We ran r2SCAN+rVV10 on Ag2MgSiTe4 (I-42m, no. 121) and found that its calculated smallest direct gap is 0.988 eV. We ran WC on NbAu2 (I4/mmm, no. 139) and found that its volume is 17.2 Å³/atom. Experimentally, NbAu2 (P6/mmm) has a volume of 16.89 Å³/atom (diffraction). When In2AlGaNSb3 (Pmm2) is calculated with r2SCAN+SOC, the formation energy is -0.01 eV/atom. When Ba3GeO5 (P-43m, no. 215) is calculated with PBEsol, the formation energy is -2.52 eV/atom.